DFT results

ordered PbZr0.5Ti0.5O3 (P4mm, #99), F on the O site (next to 1 Zr), 1-in-18 replacement / PBEsol / calculated largest eigenvalue gap in the neighborhood of the Fermi level: 2.555 eV / calculated electronic gap between occupied and empty levels: 0.000 eV
mercury(II) telluride, (110)-oriented film, thickness ~14 Å, S replacing the outermost Te atoms / PBE / average nearest-neighbor distance ⟨dNN⟩: 2.717 Å / thickness between the outermost atoms: 11.35 Å / separation between a replacement atom and the closest atom in the rest of the thin film: 2.568 Å
(100)-oriented SnPdCuAg surface (Pmn21, #31), slab thickness = 9.0 Å / MS2 / electron work function: 4.64 eV
CdPbI4 (P2/m, #10) / MS2 / average electron effective mass: 0.53 m₀
ordered WSe0.25Te1.75 (Pm, #6), Cr on the W site (site 3 of 4), 25% Cr-doped / HSE03 (remark: doubtful) / calculated largest eigenvalue gap in the neighborhood of the Fermi level: 0.495 eV / calculated electronic gap between occupied and empty levels: 0.495 eV
W2MoO9 (P-3m1, #164) / PBE (remark: doubtful: the cell and its end members may not have kept one structure) / mixing enthalpy with respect to Pm-3m WO3 and Pm-3m MoO3: 2.237 meV atom⁻¹
InTeI, Sb substituting for Te in a sheet, 25% Sb / PW91 (remark: doubtful) / net spin magnetisation per cell: 0.333 μB / largest local spin magnetic moment μ_spin: 0.046 μB
ordered Mg0.5Cd0.25Zn0.25O (R3m, #160) / MACE-MPA-0+D3(BJ) (machine-learned potential) / bulk elastic modulus: 161 GPa
rock salt cadmium monoxide / LDA / unit-cell parameter a: 4.656 Å / mass density: 8.449 g/cm³ / average nearest-neighbor distance ⟨dNN⟩: 2.328 Å / smallest interatomic separation: 2.328 Å; vs expt.: a = 4.695 Å (cubic), density = 8.2386 g/cm³ (rock salt, 300 K, X-ray density)
(11-20)-oriented ordered Ga0.5Al0.5P0.5Sb0.5 surface (R3m, #160), slab thickness = 8.3 Å / PBE / average nearest-neighbor distance ⟨dNN⟩: 2.448 Å / slab thickness between the outermost nuclei: 7.328 Å / smallest interatomic separation: 2.348 Å
(110)-oriented Ni3CoB2 surface (Fmm2, #42), slab thickness = 3.6 Å / PBEsol / total magnetic moment per atom: 0.24 Bohr magnetons per atom
Sn3GaZr5 (P63/mcm, #193) / WC / DOS near EF (about ±0.4 eV): 0.612 states/eV per atom
AlGaNAs (P3m1, #156), C on the N site (1-fold site), 25% C-doped / MS2 / DOS near EF (about ±0.4 eV): 0.153 states/eV per atom
Mn2Fe3Co3 (R-3m) / PET-OMat-S (machine-learned potential) / cell volume per atom: 11.4 A^3/atom
α-CsHF2 (I4/mcm), (100) surface, 15.3 Å film / CHGNet 0.3.0 (machine-learned potential) / surface energy per unit area: 0.14 J m-2
(11-20)-oriented ordered Cd0.5Hg0.5S0.5Se0.5 surface (R3m, #160), slab thickness = 8.5 Å / PBE (remark: doubtful: it includes the strain energy of another functional's geometry) / surface energy per unit area: 0.19 J m-2
Al3NO3 (R-3m, #166) / PBEsol / unit-cell parameter a: 5.629 Å / unit-cell parameter c: 14.00 Å
ordered Sn0.5625Si0.4375 (Cmm2, #35), B on the Si site (site 4 of 4), 7.14% B-doped / r²SCAN / DOS near EF (about ±0.4 eV): 0.107 states/eV per atom
ordered InBr0.5I0.5 (Amm2, #38) / PET-OMat-S (machine-learned potential) / enthalpy of formation: -0.68 eV per atom
β-Ge3N4 (P63/m), neutral Ge vacancy, 28-atom cell / LDA / average outward displacement of the defect's nearest neighbors: 0.008 Å / largest displacement magnitude among host-lattice atoms: 0.200 Å
(100)-oriented orthorhombic palladium monosilicide surface, slab thickness = 8.3 Å / PBEsol / electron work function: 4.94 eV
Al2InCaAs (P3m1, #156), neutral vacant Al site (4-fold site), 30-atom supercell, elemental reference states / PBE / energy of formation: -0.23 eV
(100)-oriented ordered Mg0.8Zn0.2O surface (C2/m, #12), slab thickness = 4.3 Å / LDA / electron affinity χ: 4.32 eV
W2B (I4/mcm) / PBEsol / unit-cell parameter a: 5.548 Å / unit-cell parameter c: 4.743 Å; vs expt.: a = 5.564, c = 4.74 Å (γ, tetragonal)
InGaAlP3 (Cm), (010) surface, 7.9 Å film / PBEsol / electron affinity χ: 4.19 eV
WZrC2 (R-3m, #166), Nb on the Zr site, 1-in-7 replacement / LDA / DOS near EF (about ±0.4 eV): 0.318 states/eV per atom
Sn3Si2GeO12 (P2, #3) / r²SCAN / cell volume per atom: 15.8 A^3/atom
(11-20)-oriented GaInNAs surface (P3m1, #156), slab thickness = 7.4 Å / PBE+D3 / electron affinity χ: 4.39 eV
ordered Hf0.5Zr0.5S2 (P2/m, #10), freestanding sheet, 2-layer slab / HSE06@PBE / IP: 6.88 eV
Pb5S4Se (R-3m), (11-20) surface, 4.2 Å film / PBE / calculated band-gap energy: 1.74 eV
ZnNi, (110)-oriented film, thickness ~8 Å, Hg replacing the outermost Zn atoms / PBEsol / electron work function: 4.66 eV
strontium dichloride (P-62m, #189) / PBEsol / cell volume per atom: 24.5 A^3/atom; vs expt.: SrCl2 (Fm-3m): volume = 28.23 Å³/atom (diffraction)